Measurements on Au (Fm-3m) find a volume of 16.96 Å³/atom (diffraction). With CHGNet 0.3.0 (machine-learned potential), we obtain for bcc Au a volume of 18.2 Å³ per atom.
With r2SCAN, we obtain for Sr3Ru2O5Br2 (I4/mmm) (+3% biaxial strain in the (001) plane, other dimensions held) a density of states within about 0.4 eV of the Fermi level of 0.552 states/eV per atom.
With PBE0, we obtain for SnSi₂O₆ (#5) a calculated band gap of 5.80 eV.
Calculations on α-Li₃Sb with LDA yield a shear modulus (Hill average) of 27.13 GPa, a Young's modulus (Hill average) of 63.74 GPa, an elastic constant C11 of 83.98 GPa, an elastic constant C12 of 17.95 GPa and an elastic constant C13 of 2.06 GPa.
Experimentally, Ta2C (P-3m1) has a formation enthalpy of -203 kJ/mol (298 K). Calculations on Ta₂C (#60) with PBE (remark: doubtful: it includes the strain energy of another functional's geometry) yield an energy of formation of -0.60 eV per atom.
With PBEsol, we obtain for Ba₂LaCu₂VO₈ (#123) an energy of formation of -2.35 eV per atom.
As measured, GaPO4 (P3121) has a band gap of 7.1 eV. Calculations on alpha-GaPO₄ with HSE06@PBE yield a calculated band gap of 6.31 eV.
With PET-OMat-S (machine-learned potential), we obtain for MnPdNi₆ (#123) a lowest optical phonon at the zone centre (negative if imaginary) of 130.4 cm⁻¹.
Calculations on PdAu (#166) (+1% equibiaxial strain in (0001)) with PBEsol yield a lattice constant a of 2.861 Å, a lattice constant c of 13.62 Å, a density of 15.66 g/cm³, a mean distance to the nearest neighbour of 2.807 Å, a shortest distance from Au to its first shell of neighbours of 2.807 Å and a longest distance from Au to its first shell of neighbours of 2.861 Å.
Calculations on ScIn₂GaN₄ (#8) (-1.5% equibiaxial strain in (001)) with PBEsol yield a lattice constant a of 12.33 Å, a lattice constant b of 3.377 Å, a lattice constant c of 5.981 Å, a density of 5.992 g/cm³, a mean distance to the nearest neighbour of 2.026 Å and a shortest distance from Sc to its first shell of neighbours of 2.042 Å.
With GFN1-xTB (tight binding), we obtain for In2GaAl3P6 (Cm) (-1% uniaxial strain along [010]) a volume of 23.0 Å³ per atom.
Calculations on CoNi₄Si₁₀ (#166) (uniaxially strained by -2% along [0001]) with PBE yield a volume of 13.1 Å³ per atom.
With PBEsol, we obtain for CaMg₂Bi₂ (#164) (-0.5% equibiaxial strain in (0001)) a lowest optical phonon at the zone centre (negative if imaginary) of 56.01 cm⁻¹.
With r2SCAN, we obtain for bcc Zr (at p = 1.5 GPa) a density of states within about 0.2 eV of the Fermi level of 1.716 states/eV per atom and a mean Fermi velocity of 4.179 10⁵ m/s.
With revPBE, we obtain for ErNb (#187) a calculated band gap of 0.00 eV.
With LDA, we obtain for 1T-PtSe2 (P-3m1) a density of states within about 0.2 eV of the Fermi level of 0.250 states/eV per atom and a mean Fermi velocity of 4.942 10⁵ m/s.